Calculated properties

IrCoNb$_{2}$ in Pmn2$_{1}$, orthorhombic, -4.5% biaxial strain in the (010) plane
functional: DFT (r2SCAN)
longest Ir–neighbour distance in the first coordination sphere: 4.019 Å
relative change in the (010) interplanar spacing: 10.95 %

Nb$_{3}$B$_{4}$ in Immm, orthorhombic, +3.6% uniaxial strain along [100]
functional: DFT-PBEsol
D(E) averaged from about 0.2 eV below to about 0.2 eV above E$_{F}$: 0.289 states/eV per atom
ΔE vs. the undeformed cell: 19.70 meV/atom
axial stress under uniaxial loading (tensile positive): 16.88 GPa

MgPb3S4 in C2/m, +2% biaxial strain in the (001) plane
functional: TPSSh
theoretical smallest valence-to-conduction band gap at the same k-point: 1.809 eV

Al$_{8}$Cu$_{3}$Ru in C222, orthorhombic
functional: DFT (r2SCAN)
average volume per atom: 14.7 Å^3/atom

CoMo$_{5}$W$_{2}$ in Pmmm, orthorhombic
functional: r²SCAN+rVV10
D(E) averaged from about 0.2 eV below to about 0.2 eV above E$_{F}$: 0.573 states/eV per atom
spin polarisation near the Fermi level: 11.81 %
maximum local spin moment: 1.818 Bohr magnetons

Ni$_{2}$Co$_{2}$RuSi$_{10}$ in R3m, rhombohedral, at 3 GPa
functional: MGGAC
D(E) averaged from about 0.4 eV below to about 0.4 eV above E$_{F}$: 0.245 states/eV per atom

ZnHg$_{4}$S$_{4}$Se in R3m, rhombohedral
functional: r²SCAN+rVV10
remark: doubtful: it includes the strain energy of another functional's geometry
heat of formation: -0.35 eV/atom

W$_{2}$HfN$_{3}$ in P2$_{1}$/m, monoclinic
functional: DFT (r2SCAN)
D(E) averaged from about 0.4 eV below to about 0.4 eV above E$_{F}$: 0.279 states/eV per atom
arithmetic mean of the Voigt and Reuss shear moduli: 152.8 GPa
Young's modulus E in the Hill approximation: 395.2 GPa
ν (Hill average): 0.293
aggregate compressional wave velocity V$_{P}$: 5.839 km/s
polycrystalline shear wave velocity: 3.157 km/s

V2N in P42/mnm
functional: rev-vdW-DF2
average volume per atom: 10.6 Å^3/atom

stannite-type SnHgCu$_{2}$S$_{4}$, at 8 GPa
functional: DFT (LDA)
theoretical bandgap energy: 0.00 eV
measured: SnHgCu2S4 (I-42m) at ambient pressure: band gap 0.83 eV (powder, UV/Vis/NIR diffuse reflectance)

Ruddlesden-Popper ZrBa$_{2}$O$_{4}$ in I4/mmm, tetragonal, +1% uniaxial strain along [001]
functional: DFT-PBEsol
threshold energy for strong absorption (10 per micrometer): 4.163 eV
reflectivity R(λ = 589 nm): 14.98 %
index of refraction at 589 nm: 2.263
imaginary refractive index (589 nm): 0.000
index of refraction at 193 nm: 2.152
imaginary refractive index (193 nm): 1.118

YLaBa$_{8}$S$_{10}$ in P4, tetragonal
functional: MACE-MPA-0 (machine-learned potential)
lowest zone-centre optic mode frequency (negative when imaginary): 57.51 cm⁻¹